Calculated properties

compound & symmetry & system & theory & remark & calculated energy band gap [eV] & observed \\
\hline
Cu$_2$HfS$_3$ & #11 & (1 0 0) facet, 6.0 Å thick & HSE12s+SOC & - & 1.8 & - \\
Sc$_2$TaNbGe$_2$ & #115 & - & r2SCAN+SOC & - & 0.0 & - \\
Ca6PdBi2 & P-62m & (10-10) surface, 14.5 Å film & optB88-vdW & - & 0.0 & - \\
Al$_4$PN$_3$ & #221 & - & hybrid DFT (HSE06) & - & 1.6 & - \\
Cd2HgTe3 & Imm2 & (010) surface, 20.7 Å film & hybrid DFT (HSE06) & - & 1.3 & - \\
YSc2CuAl3Ge2 & Amm2 & (010) surface, 11.8 Å film & vdW-DF & - & 0.0 & - \\
AlBiNi2Ti2 & I-42d & (110)-oriented surface, slab thickness = 6.2 Å & SOGGA & - & 0.0 & - \\
Mg$_3$Sc$_4$Rh & #123 & (1 1 0) facet, 11.5 Å thick & hybrid DFT (HSE06) & - & 0.0 & - \\
RbNaZnS$_2$ & #15 & (0 0 1) facet, 10.6 Å thick & HISS+SOC & - & 3.6 & - \\
lithium hexafluorozirconate & #162 & (11$\bar{2}$0) facet, 10.0 Å thick & DFT (r2SCAN) & - & 6.5 & - \\
Gd$_2$B$_3$C$_2$ & #65 & (0 1 0) facet, 6.8 Å thick & hybrid DFT (HSE06) & - & 0.0 & - \\
ZrNiGa & #189 & (10$\bar{1}$0) facet, 5.9 Å thick & r2SCAN+SOC & - & 0.0 & - \\
ZnV2O6 & Amm2 & - & hybrid DFT (HSE06) & - & 3.3 & ZnV2O6 (C2/m): band gap = 2.09 eV (powder, diffuse reflectance) \\
Al$_2$Te$_2$ClI & #1 & - & evGW0@r2SCAN & - & 3.7 & - \\
Sr$_2$Ag$_2$Ga & #15 & (1 0 0) facet, 5.0 Å thick & hybrid DFT (HSE06) & - & 0.0 & - \\
Ba2SnTe3 & P-3m1 & (11-20) surface, 11.9 Å film & HISS+SOC & - & 1.5 & - \\
FrRb$_2$Br$_3$ & #164 & - & hybrid DFT (HSE06) & - & 5.2 & - \\
Ir$_4$PtCu & #38 & - & GAM & - & 0.0 & - \\
La$_2$PtN$_2$ & #69 & - & hybrid DFT (HSE06) & doubtful & 0.2 & - \\
CaNb2Ru3 & P4/mmm & - & HSE12s & - & 0.0 & - \\
B11 TiAu & P4/nmm & - & DFT (PBEsol) & - & 0.0 & - \\
MnPt3Cu & Cmcm & (010) surface, 9.2 Å film & HSE12s & not the ground state & 0.0 & - \\
Y$_2$CoAl$_4$Ge$_2$ & #139 & (0 0 1) facet, 9.7 Å thick & DFT-LDA & - & 0.0 & - \\
Y$_3$RhIn$_2$Al$_3$ & #189 & (10$\bar{1}$0) facet, 18.5 Å thick & optB88-vdW & - & 0.0 & - \\